First-principles data

Crystal, Symmetry, System, Theory, Remark, Result, experimental value
Cr2Si7Ti2Zn, #15, -, r2SCAN, -, net spin moment 0.00 μB/atom, -
Br2CY2, #164, -, r²SCAN+D4, -, crystallographic density D_x 4.84 g/cm³; energy above the convex hull of competing phases -32 meV/atom, -
BaK2OTe, #74, fluorine at the oxygen position, a hydrogen-like model (on r²SCAN's band mass), a hydrogen-like estimate, dopant donor level below the CBM 0.02 eV; depth of the deepest CTL from the closest band edge 0.02 eV, -
Mo3Te3Tl, #176, -, "r²SCAN+rVV10, with faces that a learned potential relaxed and DFT didn't", -, energy of formation of a 5 nm nanocrystal based on surface slabs optimised with an ML potential instead of DFT -0.242 eV per atom, -
Co8Si3V12Zn, #166, -, r2SCAN, -, bulk modulus K 215 GPa, -
Al8Co4Sc3, #225, -, r2SCAN, -, bulk modulus K 125 GPa, -
Pt3Si, C2/m, -, r2SCAN, -, crystallographic density D_x 17.10 g/cm³; energy above the convex hull of competing phases 72 meV/atom; cohesive energy (E_coh) 5.96 eV per atom; N(E_F) 0.16 per eV per atom, "density = 17.56 g/cm³ (α, low-temperature, GePt3 type)"
Zr5Pt2In4, Cmmm, -, r2SCAN, -, volume 20.9 Å³ per atom, -
CoMgP, #62, -, r2SCAN, -, E_form -0.57 eV per atom, -
HfS4Sc2, #65, -, PBEsol, -, bulk modulus K 82 GPa, -
Co3NiPt5, #44, -, r2SCAN, -, bulk modulus K 227 GPa, -
quadruple perovskite Cu3LaO12V4, -, -, r2SCAN, -, bulk modulus K 229 GPa, -
ErRh3Si2, #74, -, r2SCAN, -, bulk modulus K 189 GPa, -
(104)-oriented AlPt4Zn3 surface, #123, slab: large, "BEEF-vdW, on RPBE's structures", -, BEEF-vdW carbon adsorption energy E_ads 3.28 eV; BEEF-vdW oxygen adsorption energy E_ads -0.63 eV; carbon adsorption energy minus oxygen adsorption energy with the BEEF-vdW functional 3.90 eV, -
MnGe, P63/mmc, (10-10) surface, r2SCAN, -, surface energy per unit area 1.26 J/m², -
Na2S12Zn11, #115, "gap: HSE06, wavelength: 589, thickness: 500", "an independent-particle absorption spectrum (r²SCAN+rVV10, shifted to HSE06's gap)", -, calculated energy of the absorption threshold above the fundamental gap 0.21 eV; refractive index at a wavelength of 589 nm 2.35; double refraction for 589 nm light 0.001, -
Ba3O6W, #9, -, r2SCAN, -, E_form -2.94 eV per atom, -
NO27STa7Zn8, #6, -, r²SCANh, -, volume 13.1 Å³ per atom, -
C6Nb12Si5Sn, #189, -, r2SCAN, -, E_form -0.57 eV per atom, -
Au2C2SiTi4, #194, -, r2SCAN, -, net spin moment 0.00 μB/atom, -
C6MnW5, #189, -, r2SCAN, -, net spin moment 0.00 μB/atom, -
TmZrGa4, I-4m2, (118) surface, r2SCAN, -, electron work function 3.94 eV, -
1:2 ordered perovskite Ba3CoO9Ta2, -, -, r²SCAN+U, the magnetic order is undecided, maximum local magnetic moment 2.65 μ_B; saturation magnetisation μ_0M_s 0.00 T; min(E_non-FM) − E_FM 0.0 meV per magnetic atom, "saturation moment per atom = 0.1033 μB (hexagonal (trigonal) triple perovskite, powder, 2.1 K, magnetisation isotherm)"
F6Nb3S6Si2, #8, -, vdW-DF3-opt2, -, net spin moment 0.00 μB/atom, -